Computed values

Ca2Mg4TeS5 in C2/m / r2SCAN meta-GGA / average high-frequency dielectric constant 5.261 / long-wavelength refractive index n_∞ averaged over polarisation directions 2.294
Ba2ScO3 in No. 71, +0.75% uniaxial deformation along [001] / rev-vdW-DF2 / cell volume per atom 18.9 A^3/atom
In4Se3S in R3m, at 1 GPa / PET-MAD-S 1.6+D3(BJ) (machine-learned potential) (remark: without LO-TO splitting) / maximum zone-center phonon frequency (no LO-TO splitting) 281 cm⁻¹
RaP2O6 in No. 162 / r²SCAN+D3(BJ) (remark: doubtful) / directionally averaged hole effective mass (harmonic mean) 2.739 m0
SnPbAuI7 in P1 / PET-MAD-S 1.6 (machine-learned potential) / E_f -0.58 eV/atom
wurtzite beryllium selenide / HSE06+D3(BJ) / calculated smallest direct gap 5.048 eV [measured: BeSe (zincblende, F-43m): smallest direct gap 5.5 eV (direct gap at zone centre)]
MgCo3Al2 in No. 123 / DFT (PBEsol) / E_f -0.35 eV/atom
CaCu2SiSe4 in No. 121 / DFT-LDA / cell volume per atom 21.9 A^3/atom
WRhPt in No. 44 / DFT (PBEsol) / room-temperature resistivity 11.4 μΩ·cm
GaSCl in No. 11 / DD-PBE0 / calculated energy band gap 4.68 eV
BaLa3Pd in I4mm / HSE06 hybrid DFT / cell volume per atom 40.3 A^3/atom
AlB3PAs3 in No. 6 / PET-OMat-S (machine-learned potential) / θ_D^el 561.4 K
ZrSn2S3Se3 in No. 156 / HSE06+D3(BJ) / cell volume per atom 22.9 A^3/atom
Mg2Hg2S3Te in Cmmm / DFT (PBEsol) / calculated density 6.618 g/cm³ / mean distance to the closest neighbouring atom 2.703 angstrom / lattice parameter a 7.780 angstrom / unit-cell parameter b 11.27 angstrom / cell parameter along the c axis 3.855 angstrom / average of the 6 shortest interatomic distances from the Hg site 2.767 angstrom
In3GaTe4I4 in No. 1 / rVV10 / E_f -0.53 eV/atom
Ca2SiGe3O10 in No. 2 / MACE-MPA-0+D3(BJ) (machine-learned potential) / compression modulus 134 GPa
NbVCo2Sb2 in No. 115 / DFT (PBEsol) / density of states within about 0.2 eV of the Fermi energy 0.932 states/eV per atom / spin polarisation near the Fermi level 87.80 % / maximum spin magnetic moment on a single atom 1.683 Bohr magnetons
Lu3HfPd4 in No. 8, +1.6% uniaxial deformation along [001] / DFT (PBEsol) (remark: without LO-TO splitting) / maximum zone-center phonon frequency (no LO-TO splitting) 165 cm⁻¹
Ir2SbAsSe2 in No. 4 / DFT-LDA / directionally averaged hole effective mass (harmonic mean) 0.418 m0
BaCaTiSe4 in No. 125 / r2SCAN meta-GGA / calculated density 3.662 g/cm³ / mean distance to the closest neighbouring atom 2.610 angstrom / lattice parameter a 8.231 angstrom / cell parameter along the c axis 7.244 angstrom / average of the 4 shortest interatomic distances from the Ca site 2.845 angstrom
thallium(I) hexafluoroantimonate in No. 166, +1.5% shear deformation between [1-100] and [11-20] / r2SCAN meta-GGA (remark: without LO-TO splitting) / maximum zone-center phonon frequency (no LO-TO splitting) 628 cm⁻¹
NaAgGa2S4 in No. 121 / PBE0 / calculated energy band gap 3.09 eV
MgZrPd2 in Fm-3m / r2SCAN meta-GGA (remark: without LO-TO splitting) / maximum zone-center phonon frequency (no LO-TO splitting) 261 cm⁻¹
tantalum monophosphide in No. 109 / HSE06 hybrid DFT / calculated energy band gap 0.00 eV [measured: band gap 0 eV (metallic, no gap)]
ZrRhAl5 in No. 123 / PBEsol+SOC / density of states within about 0.2 eV of the Fermi energy 0.335 states/eV per atom
normal spinel magnesium aluminium oxide, +2.4% uniaxial deformation along [111] / HSE06 hybrid DFT / calculated energy band gap 6.93 eV
K2ZnS2 in No. 72 / r2SCAN meta-GGA / calculated smallest direct gap 3.290 eV [measured: optical gap 3.9 eV (powder, diffuse reflectance)]
PtCu2Al in P2/m / r²SCAN-L / density of states within about 0.2 eV of the Fermi energy 0.338 states/eV per atom / mean magnitude of the group velocity on the Fermi surface 6.562 10⁵ m/s
TiTaSi in No. 129 / optB88-vdW / cell volume per atom 16.7 A^3/atom
TaRuCo in No. 194, under uniaxial strain of +3% in the [0001] direction, other dimensions fixed / HSE06 hybrid DFT / calculated energy band gap 0.00 eV
FrAg4Br5 in No. 71, keeping the FrK4Br5 lattice / PBEsol0 / calculated energy band gap 2.25 eV
Hf3ZrAu4Al4 in No. 44 / r2SCAN meta-GGA / E_f -0.62 eV/atom